Calculated properties

Task: estimate the PBEsol result for BiGaS3 (R3c) (remark: doubtful).
Answer: mean electronic relative permittivity 13.35 and long-wavelength refractive index (mean over directions) 3.654

Task: estimate the PBEsol result for K5AgTe3 (P-62m) (remark: doubtful).
Answer: mean electronic relative permittivity 4.467 and long-wavelength refractive index (mean over directions) 2.114

Q: What does PBE+D3 give for B1 lithium chloride?
A: The mean electronic relative permittivity is 2.948, the long-wavelength refractive index (mean over directions) is 1.717 and the birefringence (extraordinary less ordinary index) is 0.000.
In the lab, it shows an electronic permittivity of 2.79 (square of refractive index) and a refractive index of 1.646 (long-wavelength limit, n infinity).

Task: estimate the PBEsol result for GaAlAs2 (P3m1) (remark: doubtful).
Answer: mean electronic relative permittivity 11.50 and long-wavelength refractive index (mean over directions) 3.392

Task: estimate the PBE result for 3C-carborundum (F-43m).
Answer: mean electronic relative permittivity 6.955, long-wavelength refractive index (mean over directions) 2.637 and birefringence (extraordinary less ordinary index) 0.000
Experimentally, it has an electronic permittivity of 6.52 (3C, 300 K) and a refractive index of 2.63 (β, at 589 nm). Experimentally, SiC (hexagonal (synthetic moissanite), P63mc) has a size of the birefringence of 0.043 (single crystal, at 589 nm).

Task: estimate the PBE result for CdZnSSe (Pmm2) (+1.6% uniaxial strain along [001]) (remark: doubtful).
Answer: mean electronic relative permittivity 7.005 and long-wavelength refractive index (mean over directions) 2.647

Q: What does PBE give for wurtzite aluminium antimonide (P63mc) (+1% biaxial strain in the (11-20) plane, other dimensions held) (remark: doubtful)?
A: The mean electronic relative permittivity is 12.04 and the long-wavelength refractive index (mean over directions) is 3.470.
In the lab, unstrained AlSb (F-43m) shows an electronic permittivity of 10.24 (300 K). In the lab, unstrained AlSb (zincblende, F-43m) shows a refractive index of 3.4 (300 K).

Task: estimate the PBEsol result for MgHgS2 (P-4m2) (remark: doubtful).
Answer: mean electronic relative permittivity 6.444 and long-wavelength refractive index (mean over directions) 2.538

Task: estimate the PBEsol result for zincblende scandium(III) nitride.
Answer: mean electronic relative permittivity 6.751
When ScN (Fm-3m) is measured, the electronic permittivity is 8.3 (film, spectroscopic ellipsometry).

Q: What does PBE give for CdZn2Te3 (P3m1) (+2% uniaxial strain along [1-100], other dimensions held) (remark: doubtful)?
A: The mean electronic relative permittivity is 9.298 and the long-wavelength refractive index (mean over directions) is 3.049.

Q: What does PBE give for rock-salt AgCl (Fm-3m) (on the lattice of NaCl)?
A: The mean electronic relative permittivity is 4.840, the long-wavelength refractive index (mean over directions) is 2.200 and the birefringence (extraordinary less ordinary index) is 0.000.
In the lab, unstrained AgCl (Fm-3m) shows a refractive index of 2 (rounded). In the lab, unstrained AgCl (NaCl type, Fm-3m) shows an electronic permittivity of 4 (infrared reflectivity oscillator fit).

Task: estimate the AM05 result for cubic perovskite yttrium monoaluminate.
Answer: mean electronic relative permittivity 4.672
Experiment gives YAlO3 (orthorhombic distorted perovskite (Pbnm), Pnma) an electronic permittivity of 3.677 (single crystal, along a, 300 K, spectroscopic ellipsometry).

Task: estimate the PBE result for tetragonal zirconium oxide (+3% uniaxial strain along [110]).
Answer: mean electronic relative permittivity 5.545 and long-wavelength refractive index (mean over directions) 2.355
Measurements on ZrO2 (tetragonal, P42/nmc) find a refractive index of 2.05 (film, visible region, approximate). Measurements on unstrained ZrO2 (tetragonal, P42/nmc) find an electronic permittivity of 4.9 (average over directions).

Q: What does RPBE give for Cs2PtH6 (Fm-3m)?
A: The mean electronic relative permittivity is 2.752, the long-wavelength refractive index (mean over directions) is 1.659 and the birefringence (extraordinary less ordinary index) is 0.000.

Q: What does PBE+D3(BJ) give for B3 silver monobromide (remark: doubtful)?
A: The mean electronic relative permittivity is 4.409.
Measurements on AgBr (Fm-3m) find an electronic permittivity of 4.68.

Q: What does PBEsol give for layered hexagonal aluminium nitride?
A: The mean electronic relative permittivity is 4.667, the long-wavelength refractive index (mean over directions) is 2.160 and the birefringence (extraordinary less ordinary index) is 0.101.
When AlN (P63mc) is measured, the electronic permittivity is 4.6 and the refractive index is 2.15 (infrared).